MgZnO2 (P-4m2) | r²SCAN (remark: without LO-TO splitting) | ω_max(Γ): 541 cm^-1
Zr₂TaC₃ (P3̄m1) | MS0 | mean atomic volume: 12 Å3/atom
HfNbZnC (P3̄m1) | PBEsol | enthalpy of formation: -0.5 eV per atom
ZrTiHf2O8 (Immm) | evGW0@r2SCAN | calculated band gap: 4.8 eV
Sc₂OSeF₂ (R3̄m) | r²SCAN | hole effective mass (harmonic mean over directions): 0.679 m0
ordered ScSe₀.₅S₀.₅ (R3̄m) | HSE06 | wavenumber of the lowest-lying optical phonon at the Brillouin zone centre (negative if imaginary): 165.0 cm^-1
Ba4AsCl5 (Immm) | PET-OMat-S (machine-learned potential) | mean atomic volume: 38 Å3/atom
CrMoIr₈ (P4/m) | r2SCAN+rVV10 | mean density of states in a window of roughly ±0.2 eV centred on EF: 0.771 states/eV per atom | spin polarization P close to the Fermi level: 10.16 % | maximum site-projected spin moment: 2.504 μ_B
Na₂LaBiTeS₃ (Pm) | LDA | excess enthalpy over a mechanical mixture of P2/m Na₂LaBiTe₄ and P2/m Na₂LaBiS₄: 6.619 meV/atom
AgPt (P4/nmm), on the lattice of RuPt | PBEsol | ρ(300 K): 7 micro-ohm cm
Fe₃Sn₂Pb (Amm2) | r²SCAN | mean atomic volume: 19 Å3/atom
Be₂CuAlTe₄ (I4̄2m), at 3 GPa | HSE06 | mean atomic volume: 24 Å3/atom
K₂TeBr₄I₂ (I4/m) | HSE06 | cell length a: 7.823 angstrom | unit-cell parameter c: 11.46 angstrom | calculated density: 3.691 g/cm³ | average nearest-neighbour interatomic distance: 2.934 angstrom
BaMg₂AsBi (P3m1) | PET-MAD-S 1.6 (machine-learned potential) | compression modulus: 40 GPa
ZrAuIn (Cmcm) | HSE06 | calculated band gap: 0.0 eV
MoN₂F₄ (P1̄), +1.6% uniaxial strain along [100], other dimensions held | HISS (remark: doubtful: a control may not isolate what it is meant to, or may not be quite as described) | calculated band gap: 3.4 eV
TaNbW2 (Imm2) | MACE-MPA-0 (machine-learned potential) | mean atomic volume: 17 Å3/atom
hcp Ar (P63/mmc), at 8 GPa | G0W0+BSE | EB of the lowest-lying direct exciton: 1.333 eV | optical gap (lowest bright exciton): 12.32 eV | BSE refractive index at 589 nm: 1.536 [experiment: Ar (Fm-3m) at ambient pressure: exciton binding 2.06 eV (by optical transmission); Ar (solid, Fm-3m) at ambient pressure: refractive index 1.29 (20 K)]
ordered Sc₂Hf₀.₅Ti₀.₅In₃ (I4/mmm), +0.75% biaxial strain in the (001) plane | PBEsol | mean atomic volume: 21 Å3/atom
ordered CaS₀.₅Se₀.₅ (R3̄m), +1.5% biaxial strain in the (0001) plane, other dimensions held | OFR2 | calculated Eg (direct): 3.166 eV
MgScPt₂Ga₂ (P3̄m1) | r²SCAN | calculated band gap: 0.0 eV
ordered Ga₀.₂₅Al₀.₇₅N (Amm2), -1% uniaxial strain along [100] | GW (G0W0@HSE06) | calculated Eg (direct): 5.056 eV [experiment: Ga0.25Al0.75N (alloy, P63mc): band gap 5.2 eV (film, doped, 295 K, photoluminescence)]
Y₂Cu₂In (Immm) | PBEsol | mean density of states in a window of roughly ±0.2 eV centred on EF: 0.794 states/eV per atom | shear modulus (VRH average): 30.38 GPa | isotropic Young's modulus in the Voigt–Reuss–Hill (VRH) scheme: 81.08 GPa | Drude plasma energy ħω_p averaged over directions: 4.014 eV | (ρλ)_avg over directions: 13.47 10⁻¹⁶ Ω m² | Hill-averaged Poisson ratio: 0.334
Al₂B₃As₃Sb₂ (Imm2), at 16 GPa | PBEsol | wavenumber of the lowest-lying optical phonon at the Brillouin zone centre (negative if imaginary): 13.75 cm^-1